Relaxed structures from a DFT study of Be on As's site in As2Se3 (C2/m)

They can include metastable forms and reference structures, such as a clean host or a free molecule. Learned potentials proposed many of the starting structures, and made any amorphous part.

A periodic cell (As19BeSe30, charge -1), relaxed in r2SCAN+rVV10 with forces of up to 0.16 eV/Å left:
50
Lattice="-0.8078 0 9.4708 6.8407 -9.333 0.0162 6.8407 9.333 0.0162" pbc="T T T"
Se 5.05 -5.577 0.323
Se 11.928 0.001 0.325
Se 5.052 5.585 0.324
Se 4.991 -1.846 0.355
Se 4.991 1.859 0.352
As 9.55 -3.76 1.304
As 9.551 3.77 1.31
As 2.691 -1.822 1.38
As 9.574 0.002 1.375
As 2.691 1.828 1.378
Se 7.137 0.003 2.707
Se 6.966 -7.486 2.827
Se 7.095 -3.733 2.751
Se 7.094 3.74 2.752
Se 6.962 7.492 2.826
Se 3.441 -3.678 3.221
Se 3.271 0.005 3.184
Se 3.437 3.682 3.22
Se 10.331 -1.889 3.272
Be 1.137 0.002 3.328
Se 10.332 1.894 3.275
As 8.035 -5.663 4.091
As 8.088 -1.881 4.095
As 8.088 1.886 4.094
As 8.037 5.672 4.088
As 4.844 -5.592 5.411
As 4.829 -1.852 5.422
As 11.611 0.006 5.398
As 4.824 1.858 5.422
As 4.843 5.596 5.411
Se 9.455 -3.738 6.302
Se 2.571 -1.852 6.295
Se 2.566 1.856 6.295
Se 9.455 3.748 6.305
Se 9.437 0.003 6.354
Se 5.794 -7.457 6.763
Se 5.818 -3.686 6.759
Se 5.812 0.003 6.794
Se 5.819 3.692 6.756
Se 5.79 7.464 6.762
As 3.297 3.711 8.149
As 3.298 -3.705 8.153
As 10.249 -1.866 8.228
As 3.332 0.003 8.215
As 10.248 1.869 8.23
Se 7.852 -5.523 9.145
Se 7.853 5.527 9.148
Se 7.896 -1.839 9.24
Se 1.014 0.001 9.168
Se 7.897 1.845 9.241

A periodic cell (As19BeSe30, charge +1), relaxed in r2SCAN+rVV10 with forces of up to 0.11 eV/Å left:
50
Lattice="-0.8078 0 9.4708 6.8407 -9.333 0.0162 6.8407 9.333 0.0162" pbc="T T T"
Se 5.114 -5.665 0.348
Se 4.929 -1.885 0.254
Se 5.056 5.513 0.287
Se 11.925 -0.071 0.351
Se 4.86 1.805 0.378
As 2.589 -1.97 0.987
As 9.532 -3.7 1.34
As 9.546 -0.037 1.289
As 2.495 1.881 1.292
As 9.612 3.683 1.385
Se 7.075 -3.603 2.566
Se 7.073 0.04 2.623
Se 7.188 3.816 2.831
Se 6.977 -7.297 2.989
Se 3.379 3.71 3.136
Se 10.249 -1.893 3.222
Se 3.054 -0.219 3.243
Se 3.633 -3.753 3.25
Se 10.284 1.847 3.274
Se 0.877 -1.182 3.499
As 7.977 -1.79 4.007
As 7.966 -5.381 4.053
As 8.014 1.888 4.06
Be 1.452 0.897 4.319
As 8.407 5.581 4.413
As 4.832 -5.691 5.288
As 4.665 1.762 5.311
As 4.749 5.544 5.35
As 4.851 -1.951 5.389
As 11.641 -0.06 5.402
Se 2.347 1.77 6.149
Se 2.631 -1.99 6.336
Se 9.441 -0.05 6.345
Se 9.432 3.652 6.286
Se 9.402 -3.743 6.364
Se 5.677 3.573 6.625
Se 5.8 -7.491 6.724
Se 5.837 -3.824 6.714
Se 5.71 0.021 6.743
Se 5.782 7.38 6.722
As 3.395 -3.852 8.04
As 10.21 -1.882 8.121
As 3.318 -0.003 8.179
As 10.309 1.8 8.302
As 3.295 3.791 8.251
Se 7.885 5.447 9.028
Se 0.939 -0.075 9.054
Se 7.799 -5.573 9.196
Se 7.873 -1.847 9.164
Se 7.925 1.852 9.236

A periodic cell (As19BeSe30, charge -1), relaxed in r2SCAN+rVV10 with forces of up to 0.17 eV/Å left:
50
Lattice="-0.8078 0 9.4708 6.8407 -9.333 0.0162 6.8407 9.333 0.0162" pbc="T T T"
Se 5.019 -5.574 0.291
Se 5.146 -1.896 0.337
Se 5.143 1.896 0.338
Se 5.018 5.576 0.291
Se 11.85 0 0.417
As 2.817 -1.822 1.219
As 2.814 1.823 1.222
As 9.518 0.001 1.315
As 9.446 -3.737 1.364
As 9.45 3.738 1.361
Se 7.068 -3.726 2.634
Se 6.978 0 2.617
Se 7.07 3.727 2.636
Se 7.125 -7.458 2.786
Se 7.126 7.455 2.784
Se 3.529 -3.738 3.21
Se 10.175 -1.845 3.234
Se 3.519 -0.001 3.183
Se 10.178 1.843 3.232
Se 3.527 3.737 3.21
As 7.885 -1.874 3.987
As 7.888 1.874 3.986
As 1.261 -0.003 4.08
As 8.184 -5.736 4.242
As 8.185 5.732 4.239
As 4.817 -5.598 5.385
As 4.638 -1.874 5.36
As 11.718 -0.003 5.448
As 4.639 1.875 5.357
As 4.817 5.595 5.386
Se 2.383 -1.944 6.126
Se 2.383 1.942 6.125
Se 9.442 -3.684 6.344
Se 9.492 -0.001 6.335
Se 9.443 3.682 6.343
Se 5.757 -3.712 6.697
Se 5.756 3.71 6.698
Se 5.837 -7.467 6.776
Se 5.838 7.463 6.776
Se 5.218 0.002 6.966
As 3.351 -3.81 8.184
As 10.192 -1.858 8.207
As 10.193 1.853 8.206
As 3.35 3.808 8.187
Be 3.78 0 8.737
Se 1.54 -0.001 8.937
Se 7.864 -1.868 9.144
Se 7.864 1.864 9.144
Se 7.866 -5.598 9.198
Se 7.868 5.595 9.196

A periodic cell (As19BeSe30, charge +1), relaxed in r2SCAN+rVV10:
50
Lattice="-0.8078 0 9.4708 6.8407 -9.333 0.0162 6.8407 9.333 0.0162" pbc="T T T"
Se 5.269 -2.108 0.18
Se 4.951 -5.596 0.267
Se 5.111 1.928 0.272
Se 5.102 5.668 0.312
Se 11.85 0.052 0.373
As 9.604 -3.692 1.221
As 2.783 -1.808 1.171
As 2.823 1.846 1.234
As 9.498 0.009 1.374
As 9.4 3.699 1.384
Se 7.135 -7.387 2.74
Se 7.05 -0.129 2.658
Se 7.057 3.662 2.691
Se 7.266 7.541 2.66
Se 7.146 -3.868 2.755
Se 3.574 0.028 3.11
Se 3.58 -3.748 3.245
Se 10.277 -1.856 3.203
Se 10.195 1.832 3.184
Se 3.621 3.723 3.414
As 1.345 0.031 4.016
As 7.906 1.841 4.013
As 8.038 -1.906 4.072
As 8.044 -5.641 4.18
As 8.25 5.781 4.239
As 4.692 2.247 5.086
As 4.72 -5.693 5.304
As 11.67 0.045 5.449
As 4.839 5.771 5.374
As 4.627 -1.976 5.581
Se 2.31 -1.989 6.124
Se 9.309 3.646 6.245
Se 9.47 -3.67 6.344
Se 9.425 -0.021 6.334
Se 2.688 1.83 6.366
Se 5.855 3.862 6.567
Se 5.675 -3.908 6.697
Se 5.751 -7.462 6.786
Se 5.817 7.57 6.831
Se 5.005 -0.706 7.774
As 3.204 -3.951 8.115
As 10.245 -1.803 8.175
Be 3.321 0.665 8.171
As 10.143 1.809 8.217
As 3.456 3.847 8.155
Se 1.344 0.047 9.044
Se 7.972 -5.576 9.078
Se 7.893 -1.961 9.193
Se 7.8 1.837 9.204
Se 7.794 5.609 9.213

A periodic cell (As19BeSe30, charge +1), relaxed in r2SCAN+rVV10 with forces of up to 0.11 eV/Å left:
50
Lattice="-0.8078 0 9.4708 6.8407 -9.333 0.0162 6.8407 9.333 0.0162" pbc="T T T"
Se 5.317 2.033 0.213
Se 4.901 -5.556 0.324
Se 4.678 -1.757 0.264
Se 5.043 5.728 0.33
Se 11.79 0.038 0.382
As 9.544 -3.682 1.226
As 3.044 1.89 1.23
As 9.449 -0.053 1.366
As 9.258 3.585 1.388
As 2.498 -2.126 1.668
Se 7.149 -7.481 2.604
Se 7.016 -3.805 2.592
Se 6.966 -0.125 2.66
Se 7.026 3.63 2.77
Se 7.075 7.467 3.018
Se 3.505 3.686 3.125
Se 3.441 -3.821 3.235
Se 10.175 -1.902 3.178
Se 10.159 1.782 3.185
Se 3.508 -0.043 3.29
As 8.026 -5.656 3.949
As 7.904 -1.959 4.01
As 1.243 0.083 4.134
As 7.895 1.788 4.054
As 8.241 5.64 4.569
As 4.837 1.894 5.307
As 4.667 -1.891 5.354
As 4.884 5.657 5.386
As 4.847 -5.599 5.477
As 11.733 0.045 5.485
Se 2.382 -1.936 6.123
Se 9.367 3.665 6.219
Se 9.502 -3.69 6.3
Se 9.477 0.001 6.296
Se 2.677 1.961 6.32
Se 5.895 3.777 6.66
Se 5.643 -3.732 6.846
Se 5.498 -0.032 6.845
Se 5.839 7.517 6.832
Se 5.819 -7.445 6.864
Be 3.744 0.828 7.951
As 10.163 -1.824 8.117
As 3.503 3.895 8.147
As 3.128 -3.849 8.256
As 10.149 1.821 8.303
Se 2.132 -0.359 8.866
Se 8.03 -5.694 9.127
Se 7.833 -1.921 9.1
Se 7.785 1.807 9.158
Se 7.647 5.559 9.364

A periodic cell (As39BeSe60, charge -1), relaxed in r2SCAN+rVV10:
100
Lattice="-13.6814 0 -0.0324 -6.0329 9.333 -9.487 -6.0329 -9.333 -9.487" pbc="T T T"
Se -13.9 0.001 -18.664
As -16.24 0.005 -17.714
Se -18.709 0.002 -16.268
Se -11.82 -1.884 -16.195
Se -11.82 1.886 -16.198
Se -15.46 -1.867 -15.863
Se -22.282 0.001 -15.875
Se -15.462 1.873 -15.864
As -17.692 -1.882 -14.922
As -17.694 1.882 -14.924
As -10.748 -3.666 -14.759
As -10.819 0.001 -14.847
As -10.752 3.668 -14.761
As -14.13 -3.74 -13.664
As -21.058 -1.853 -13.672
As -14.132 0.001 -13.654
As -21.057 1.854 -13.674
As -14.129 3.739 -13.662
Se -9.626 -1.931 -12.848
Se -9.623 1.933 -12.847
Se -9.5 -5.628 -12.704
Se -16.358 -3.731 -12.715
Se -16.368 0.001 -12.715
Se -16.357 3.73 -12.713
Se -9.502 5.627 -12.701
Se -13.119 -5.594 -12.291
Se -19.983 -3.715 -12.324
Se -13.119 -1.858 -12.29
Se -13.12 1.858 -12.289
Se -19.981 3.715 -12.326
Se -13.117 5.59 -12.289
Se -20.411 -0.002 -12.062
As -8.741 -3.732 -10.859
As -8.74 3.728 -10.861
As -8.734 -7.475 -10.834
As -15.579 -5.583 -10.83
As -15.572 -1.875 -10.843
As -15.572 1.872 -10.842
As -15.579 5.576 -10.831
As -8.735 7.469 -10.832
Be -8.343 -0.001 -10.325
Se -10.628 0.001 -10.065
Se -11.066 -7.459 -9.866
Se -17.92 -5.595 -9.86
Se -11.067 -3.714 -9.874
Se -17.904 -1.869 -9.872
Se -17.905 1.866 -9.873
Se -11.066 3.716 -9.874
Se -17.921 5.594 -9.86
Se -11.065 7.46 -9.864
Se -14.714 -7.47 -9.221
Se -7.866 -5.557 -9.234
Se -14.699 -3.735 -9.228
Se -7.797 -1.878 -9.215
Se -14.686 0 -9.222
Se -7.795 1.876 -9.217
Se -14.699 3.734 -9.226
Se -7.866 5.557 -9.232
Se -14.714 7.47 -9.22
As -10.129 -1.806 -8.317
As -10.13 1.809 -8.319
As -17.056 -7.464 -8.227
As -10.202 -5.559 -8.233
As -17.082 -3.723 -8.209
As -17.03 0.001 -8.247
As -17.082 3.728 -8.206
As -10.2 5.567 -8.229
As -17.056 7.467 -8.228
Se -12.656 -5.587 -6.816
Se -5.787 -3.717 -6.793
Se -12.656 -1.848 -6.819
Se -5.83 -0.001 -6.844
Se -12.655 1.851 -6.816
Se -5.788 3.715 -6.795
Se -12.653 5.588 -6.815
Se -16.22 -5.597 -6.366
Se -9.41 -3.73 -6.363
Se -16.272 -1.859 -6.376
Se -9.389 0 -6.383
Se -16.273 1.859 -6.375
Se -9.407 3.732 -6.36
Se -16.218 5.597 -6.37
As -11.649 -3.699 -5.453
As -4.865 -1.873 -5.46
As -11.638 0.001 -5.459
As -4.867 1.872 -5.462
As -11.644 3.7 -5.449
As -14.914 -3.725 -4.186
As -8.091 -1.871 -4.169
As -14.907 0 -4.165
As -8.093 1.868 -4.17
As -14.912 3.724 -4.186
Se -10.324 -1.869 -3.247
Se -3.453 -0.001 -3.189
Se -10.326 1.867 -3.248
Se -13.904 -1.869 -2.802
Se -7.097 -0.002 -2.79
Se -13.903 1.867 -2.801
As -9.553 -0.004 -1.368
Se -11.892 0 -0.368

A periodic cell (As39BeSe60, charge +1), relaxed in r2SCAN+rVV10:
100
Lattice="-13.6814 0 -0.0324 -6.0329 9.333 -9.487 -6.0329 -9.333 -9.487" pbc="T T T"
Se -13.888 0.047 -18.612
As -16.245 0.009 -17.658
Se -11.801 -1.802 -16.151
Se -18.685 0.011 -16.241
Se -11.808 1.953 -16.216
Se -22.264 0.019 -15.874
Se -15.456 -1.847 -15.808
Se -15.437 1.874 -15.811
As -17.699 -1.863 -14.874
As -10.805 0.052 -14.862
As -17.672 1.883 -14.873
As -10.863 3.734 -14.781
As -10.712 -3.574 -14.689
As -21.111 2.24 -13.868
As -14.078 -3.736 -13.68
As -14.099 0.032 -13.614
As -14.113 3.748 -13.624
As -21.105 -1.93 -13.41
Se -9.757 -1.991 -12.84
Se -9.554 -5.678 -12.711
Se -16.289 -3.725 -12.707
Se -16.335 -0.016 -12.659
Se -16.346 3.727 -12.677
Se -9.454 1.865 -12.588
Se -9.494 5.696 -12.63
Se -19.939 3.865 -12.401
Se -13.066 -5.597 -12.32
Se -20.005 -3.873 -12.319
Se -13.084 -1.849 -12.27
Se -13.112 5.599 -12.252
Se -13.1 1.867 -12.235
Se -20.757 -0.653 -11.224
As -15.514 -5.616 -10.906
As -8.822 -3.925 -10.877
As -15.454 -1.838 -10.869
As -8.736 -7.534 -10.786
Be -8.837 0.67 -10.793
As -15.525 1.907 -10.793
As -8.672 3.868 -10.751
As -15.57 5.558 -10.784
As -8.724 7.512 -10.789
Se -10.814 0.01 -9.965
Se -17.843 -5.575 -9.934
Se -11.06 -7.452 -9.805
Se -11.078 -3.735 -9.812
Se -17.805 -1.951 -9.841
Se -17.89 1.844 -9.834
Se -11.014 3.779 -9.848
Se -17.927 5.6 -9.824
Se -11.054 7.495 -9.823
Se -14.606 -3.749 -9.253
Se -7.593 -2.041 -9.308
Se -14.655 -7.488 -9.239
Se -7.86 -5.565 -9.221
Se -14.627 0.021 -9.197
Se -7.856 1.931 -9.217
Se -14.677 3.746 -9.212
Se -14.69 7.465 -9.197
Se -7.836 5.669 -9.124
As -16.929 -3.714 -8.363
As -10.114 -1.775 -8.379
As -16.984 -7.516 -8.277
As -16.96 0.018 -8.196
As -10.138 1.905 -8.216
As -17.15 3.727 -8.183
As -10.188 5.64 -8.171
As -17.019 7.475 -8.192
As -10.172 -5.604 -8.142
Se -12.49 -1.834 -6.912
Se -12.607 -5.585 -6.769
Se -5.788 -0.119 -6.848
Se -12.634 1.891 -6.769
Se -5.785 3.651 -6.85
Se -12.64 5.612 -6.774
Se -5.715 -3.809 -6.717
Se -16.189 -1.865 -6.362
Se -9.335 0.043 -6.377
Se -16.297 1.848 -6.367
Se -9.318 -3.761 -6.301
Se -9.387 3.748 -6.341
Se -16.2 5.647 -6.312
Se -16.113 -5.607 -6.085
As -11.567 0.018 -5.453
As -4.919 1.848 -5.5
As -11.555 -3.679 -5.424
As -4.748 -1.877 -5.408
As -11.631 3.734 -5.401
As -8.082 -1.891 -4.156
As -8.049 1.855 -4.186
As -14.946 3.649 -4.217
As -14.91 -3.551 -4.143
As -14.894 0.028 -4.142
Se -10.314 -1.855 -3.237
Se -3.459 0.015 -3.162
Se -10.283 1.872 -3.237
Se -7.086 -0.007 -2.763
Se -13.901 1.876 -2.788
Se -13.875 -1.763 -2.735
As -9.471 -0.027 -1.376
Se -11.852 0.055 -0.321

A periodic cell (As19BeSe30, charge -1), relaxed in r2SCAN+rVV10 with forces of up to 0.18 eV/Å left:
50
Lattice="-0.8078 0 9.4708 6.8407 -9.333 0.0162 6.8407 9.333 0.0162" pbc="T T T"
Se 5.09 1.866 0.209
Se 5.021 -5.643 0.293
Se 5.059 5.636 0.347
Se 5.169 -2.006 0.357
Se 11.833 0.004 0.39
As 2.793 1.831 1.197
As 9.568 -3.726 1.312
As 2.898 -1.808 1.256
As 9.513 0.003 1.315
As 9.362 3.746 1.412
Se 7.064 3.654 2.643
Se 7.123 -7.455 2.682
Se 7.057 -3.791 2.652
Se 6.992 -0.067 2.671
Se 7.143 7.513 2.85
Se 10.217 -1.892 3.222
Se 3.558 0.034 3.194
Se 10.194 1.803 3.225
Se 3.521 -3.762 3.268
Se 3.496 3.705 3.253
As 7.954 -1.907 4.033
As 7.917 1.849 4.015
As 8.066 -5.62 4.058
As 1.29 0.045 4.063
As 8.218 5.8 4.339
As 4.658 -1.899 5.332
As 4.782 -5.626 5.405
As 11.669 -0.001 5.441
As 4.764 1.859 5.43
As 4.819 5.582 5.364
Se 2.387 -1.929 6.107
Se 9.46 -3.71 6.326
Se 9.441 -0.049 6.324
Se 9.403 3.655 6.31
Se 2.556 1.892 6.37
Se 5.741 -3.725 6.699
Se 5.83 3.737 6.723
Se 5.784 -7.497 6.801
Se 5.816 7.459 6.76
Se 5.241 -0.11 7.016
Be 3.34 0.587 8.084
As 10.191 -1.844 8.169
As 10.166 1.874 8.2
As 3.428 3.815 8.194
As 3.424 -3.798 8.328
Se 1.39 -0.037 9.016
Se 7.925 -5.616 9.14
Se 7.869 -1.926 9.154
Se 7.83 1.854 9.18
Se 7.868 5.612 9.265

A periodic cell (As39BeSe60, charge -1), relaxed in r2SCAN+rVV10:
100
Lattice="-13.6814 0 -0.0324 -6.0329 9.333 -9.487 -6.0329 -9.333 -9.487" pbc="T T T"
Se -13.888 0.03 -18.639
As -16.221 0.02 -17.681
Se -11.82 1.915 -16.262
Se -18.687 0.005 -16.227
Se -11.781 -1.815 -16.113
Se -15.436 -1.857 -15.82
Se -22.254 0.048 -15.836
Se -15.441 1.867 -15.809
As -17.661 -1.872 -14.878
As -17.669 1.888 -14.884
As -10.84 3.775 -14.886
As -10.802 0.075 -14.84
As -10.659 -3.552 -14.618
As -21.023 -1.866 -13.676
As -14.101 -3.738 -13.64
As -14.101 0.01 -13.589
As -20.954 1.87 -13.594
As -14.099 3.738 -13.592
Se -9.611 -1.917 -12.857
Se -9.503 -5.638 -12.696
Se -16.317 -3.733 -12.679
Se -16.337 0.002 -12.658
Se -9.462 5.641 -12.66
Se -9.476 1.894 -12.604
Se -16.321 3.741 -12.642
Se -13.072 -5.582 -12.258
Se -19.956 -3.719 -12.311
Se -19.903 3.743 -12.253
Se -13.09 -1.864 -12.241
Se -13.094 1.857 -12.212
Se -13.094 5.6 -12.234
Se -20.422 -0.056 -12.003
Be -8.726 0.559 -10.885
As -8.733 -7.459 -10.817
As -15.525 -5.598 -10.83
As -15.546 -1.855 -10.826
As -15.54 1.899 -10.769
As -8.657 3.802 -10.772
As -15.552 5.565 -10.758
As -8.71 7.489 -10.8
As -8.627 -3.723 -10.709
Se -10.746 -0.013 -9.997
Se -17.864 -5.597 -9.86
Se -17.877 -1.887 -9.856
Se -11.064 -7.451 -9.811
Se -11.012 -3.715 -9.802
Se -17.895 1.871 -9.822
Se -11.014 3.748 -9.837
Se -17.904 5.611 -9.801
Se -11.04 7.47 -9.819
Se -7.827 1.862 -9.284
Se -14.663 -7.455 -9.192
Se -7.833 -5.589 -9.209
Se -14.667 -3.719 -9.194
Se -7.748 -1.951 -9.179
Se -14.676 0.006 -9.178
Se -14.677 3.736 -9.19
Se -14.686 7.472 -9.155
Se -7.822 5.636 -9.143
As -10.03 -1.799 -8.288
As -10.135 1.824 -8.306
As -17.003 -7.439 -8.215
As -10.2 -5.559 -8.174
As -17 -3.706 -8.237
As -17.018 0.01 -8.194
As -10.16 5.603 -8.169
As -17.021 7.49 -8.184
As -17.145 3.725 -8.148
Se -12.619 -5.577 -6.792
Se -5.807 -3.739 -6.791
Se -12.628 -1.842 -6.778
Se -5.818 -0.046 -6.813
Se -12.625 1.857 -6.803
Se -5.784 3.675 -6.792
Se -12.631 5.599 -6.78
Se -16.254 -1.87 -6.358
Se -9.349 0.018 -6.353
Se -16.28 1.853 -6.37
Se -16.228 -5.602 -6.311
Se -9.401 -3.733 -6.297
Se -9.383 3.732 -6.335
Se -16.196 5.606 -6.313
As -11.631 -3.677 -5.403
As -4.828 -1.863 -5.428
As -11.6 0.003 -5.448
As -4.869 1.888 -5.436
As -11.62 3.713 -5.432
As -14.929 3.725 -4.155
As -14.882 -3.714 -4.128
As -8.072 -1.875 -4.129
As -14.892 0 -4.125
As -8.047 1.863 -4.125
Se -10.292 -1.851 -3.195
Se -3.442 -0.011 -3.163
Se -10.274 1.869 -3.182
Se -13.914 1.868 -2.753
Se -13.881 -1.848 -2.749
Se -7.053 -0.005 -2.748
As -9.505 -0.004 -1.335
Se -11.845 0 -0.333

A periodic cell (As19BeSe30, charge -1), relaxed in r2SCAN+rVV10 with forces of up to 0.15 eV/Å left:
50
Lattice="-0.8078 0 9.4708 6.8407 -9.333 0.0162 6.8407 9.333 0.0162" pbc="T T T"
Se 5.073 -1.841 0.169
Se 5.052 -5.625 0.33
Se 5.144 2.013 0.327
Se 5.038 5.646 0.292
Se 11.824 -0.007 0.373
As 2.767 -1.827 1.167
As 2.859 1.832 1.21
As 9.503 -0.013 1.308
As 9.556 3.71 1.291
As 9.347 -3.711 1.397
Se 7.054 -3.648 2.615
Se 7.031 3.786 2.625
Se 6.978 0.094 2.65
Se 7.09 7.449 2.653
Se 7.139 -7.528 2.825
Se 3.474 -3.694 3.245
Se 10.169 -1.78 3.215
Se 3.544 -0.022 3.174
Se 10.218 1.88 3.194
Se 3.482 3.783 3.259
As 7.882 -1.848 3.993
As 1.277 -0.053 4.038
As 7.942 1.921 4.009
As 8.036 5.631 4.035
As 8.207 -5.847 4.342
As 4.626 1.915 5.297
As 4.812 -5.592 5.357
As 4.724 -1.854 5.357
As 4.762 5.635 5.382
As 11.703 0.008 5.454
Se 2.358 1.939 6.09
Se 9.387 -3.642 6.289
Se 2.539 -1.899 6.335
Se 9.463 0.04 6.311
Se 9.442 3.709 6.306
Se 5.8 -3.72 6.677
Se 5.717 3.738 6.677
Se 5.824 -7.446 6.774
Se 5.791 7.484 6.793
Se 5.226 0.114 6.964
Be 3.34 -0.578 8.037
As 3.41 -3.82 8.163
As 10.168 -1.88 8.19
As 10.193 1.837 8.157
As 3.441 3.821 8.32
Se 1.361 0.049 8.996
Se 7.871 1.927 9.124
Se 7.911 5.616 9.139
Se 7.865 -5.594 9.242
Se 7.828 -1.852 9.153

A periodic cell (As39BeSe60, charge -1), relaxed in r2SCAN+rVV10:
100
Lattice="-13.6814 0 -0.0324 -6.0329 9.333 -9.487 -6.0329 -9.333 -9.487" pbc="T T T"
Se -13.915 -0.012 -18.647
As -16.245 -0.002 -17.697
Se -11.844 -1.908 -16.275
Se -18.717 0.007 -16.245
Se -11.799 1.823 -16.113
Se -15.469 -1.861 -15.824
Se -22.275 -0.049 -15.844
Se -15.463 1.86 -15.832
As -10.859 -3.763 -14.9
As -17.696 -1.868 -14.904
As -10.823 -0.074 -14.851
As -17.691 1.887 -14.898
As -10.669 3.555 -14.621
As -21.047 1.871 -13.687
As -14.121 -3.737 -13.606
As -20.958 -1.863 -13.592
As -14.131 -0.008 -13.6
As -14.119 3.738 -13.648
Se -9.632 1.915 -12.855
Se -9.477 -5.625 -12.672
Se -16.342 -3.725 -12.651
Se -16.364 0.007 -12.664
Se -16.334 3.743 -12.687
Se -9.507 5.65 -12.711
Se -9.486 -1.885 -12.613
Se -19.921 -3.741 -12.258
Se -13.106 1.862 -12.255
Se -19.969 3.716 -12.323
Se -13.088 5.588 -12.273
Se -13.115 -5.59 -12.245
Se -13.122 -1.851 -12.229
Se -20.437 0.066 -12.005
Be -8.737 -0.552 -10.895
As -8.726 -7.48 -10.811
As -15.571 -5.556 -10.768
As -8.672 -3.795 -10.782
As -15.56 -1.902 -10.774
As -15.564 1.852 -10.835
As -15.541 5.593 -10.841
As -8.749 7.463 -10.831
As -8.644 3.727 -10.714
Se -10.767 0.017 -10.006
Se -17.89 1.886 -9.859
Se -17.879 5.595 -9.875
Se -11.06 -7.465 -9.838
Se -17.926 -5.604 -9.802
Se -11.031 -3.74 -9.85
Se -17.921 -1.867 -9.828
Se -11.032 3.72 -9.817
Se -11.078 7.454 -9.836
Se -7.84 -1.851 -9.291
Se -14.708 -7.46 -9.174
Se -7.838 -5.621 -9.15
Se -14.684 -3.733 -9.206
Se -14.688 0.004 -9.188
Se -7.77 1.967 -9.187
Se -14.682 3.733 -9.2
Se -7.855 5.604 -9.213
Se -14.687 7.472 -9.207
As -10.149 -1.813 -8.315
As -10.058 1.81 -8.307
As -17.037 -7.48 -8.193
As -10.179 -5.59 -8.186
As -17.166 -3.711 -8.156
As -17.028 0.003 -8.199
As -17.016 3.719 -8.245
As -10.219 5.575 -8.185
As -17.023 7.45 -8.229
Se -12.652 -5.583 -6.8
Se -5.788 -3.664 -6.802
Se -12.638 -1.847 -6.813
Se -5.825 0.055 -6.81
Se -12.643 1.849 -6.788
Se -5.82 3.744 -6.799
Se -12.648 5.59 -6.799
Se -16.292 -1.848 -6.371
Se -9.366 -0.01 -6.367
Se -16.265 1.874 -6.365
Se -16.205 -5.607 -6.313
Se -9.406 -3.729 -6.349
Se -9.414 3.744 -6.32
Se -16.249 5.609 -6.323
As -11.612 0.013 -5.45
As -11.642 -3.697 -5.444
As -4.879 -1.874 -5.44
As -4.836 1.879 -5.427
As -11.641 3.694 -5.419
As -14.928 -3.719 -4.165
As -8.069 -1.86 -4.142
As -14.903 -0.002 -4.133
As -8.095 1.878 -4.144
As -14.898 3.715 -4.14
Se -10.293 -1.865 -3.196
Se -3.457 0.022 -3.175
Se -10.316 1.863 -3.217
Se -13.917 -1.86 -2.762
Se -7.075 0.014 -2.763
Se -13.896 1.854 -2.758
As -9.526 0.007 -1.352
Se -11.863 0.007 -0.343

A periodic cell (As19BeSe30, charge -1), relaxed in r2SCAN+rVV10 with forces of up to 0.20 eV/Å left:
50
Lattice="-0.8078 0 9.4708 6.8407 -9.333 0.0162 6.8407 9.333 0.0162" pbc="T T T"
Se 5.097 -1.85 0.223
Se 5.11 1.87 0.246
Se 5.038 -5.624 0.322
Se 11.831 0.002 0.338
Se 5.038 5.629 0.321
As 2.825 -1.801 1.194
As 2.835 1.808 1.198
As 9.555 -3.749 1.314
As 9.509 0.001 1.291
As 9.555 3.751 1.314
Se 7.104 -7.479 2.716
Se 7.058 -3.772 2.705
Se 7.018 0.001 2.716
Se 7.056 3.774 2.704
Se 7.103 7.481 2.716
Se 10.233 -1.854 3.202
Se 3.495 0 3.217
Se 10.232 1.855 3.2
Se 3.475 -3.733 3.251
Se 3.472 3.733 3.253
As 1.236 0.001 4.045
As 8.07 -5.64 4.097
As 7.995 -1.891 4.064
As 7.994 1.892 4.063
As 8.07 5.638 4.092
As 4.782 -5.599 5.381
As 4.781 -1.858 5.398
As 11.661 0 5.445
As 4.778 1.856 5.402
As 4.784 5.598 5.382
Se 9.422 -3.716 6.307
Se 9.423 0.001 6.319
Se 9.419 3.715 6.306
Se 2.582 -1.827 6.366
Se 2.584 1.818 6.377
Se 5.805 -3.735 6.719
Se 5.806 3.733 6.72
Se 5.771 -7.468 6.788
Se 5.771 7.469 6.788
Se 5.436 -0.001 6.961
Be 3.191 -0.026 7.802
As 3.423 -3.693 8.205
As 10.176 -1.883 8.176
As 10.177 1.88 8.174
As 3.429 3.687 8.21
Se 1.282 0.001 9.065
Se 7.916 -5.647 9.169
Se 7.844 -1.904 9.172
Se 7.846 1.901 9.172
Se 7.913 5.645 9.166

A periodic cell (As19BeSe30, charge +1), relaxed in r2SCAN+rVV10 with forces of up to 0.14 eV/Å left:
50
Lattice="-0.8078 0 9.4708 6.8407 -9.333 0.0162 6.8407 9.333 0.0162" pbc="T T T"
Se 4.633 1.633 0.144
Se 5.007 5.479 0.191
Se 5.067 -5.617 0.289
Se 5.043 -1.849 0.473
As 9.218 0.047 1.132
As 9.515 3.693 1.088
As 9.366 -3.662 1.226
As 2.393 1.881 1.373
As 2.598 -1.866 1.473
Se 7.273 0.143 2.626
Se 7.018 7.406 2.691
Se 7.162 -3.673 2.801
Se 7.073 3.742 2.785
Se 6.959 -7.476 2.967
Se 3.283 0.034 3.119
Se 3.466 3.665 3.117
Se 10.375 -1.838 3.235
Se 3.368 -3.561 3.327
Se 10.374 2.009 3.38
As 1.084 -0.039 4.138
As 7.96 5.62 4.142
As 8.179 -1.979 4.177
As 8.073 1.95 4.162
As 8.269 -5.683 4.357
As 11.264 0.172 4.861
As 4.717 5.504 5.238
As 4.778 -5.364 5.291
As 4.716 1.846 5.399
As 4.768 -1.712 5.594
Se 2.407 1.86 6.086
Se 9.343 -3.685 6.193
Se 9.402 0.038 6.266
Se 9.453 3.841 6.319
Se 5.681 -7.296 6.559
Se 5.758 7.262 6.602
Se 5.621 3.667 6.728
Se 5.794 -3.556 6.807
Se 2.656 -1.483 6.797
Se 5.675 0.129 7.003
As 10.47 1.978 7.925
As 10.642 -1.91 7.989
As 3.207 3.663 8.189
As 3.421 -3.573 8.296
Be 3.906 -0.274 8.371
Se 7.748 1.931 9.111
Se 7.685 -5.487 9.213
Se 7.72 -1.764 9.19
Se 7.864 5.542 9.187
Se 0.453 0.002 9.266
Se 11.813 -0.003 9.428
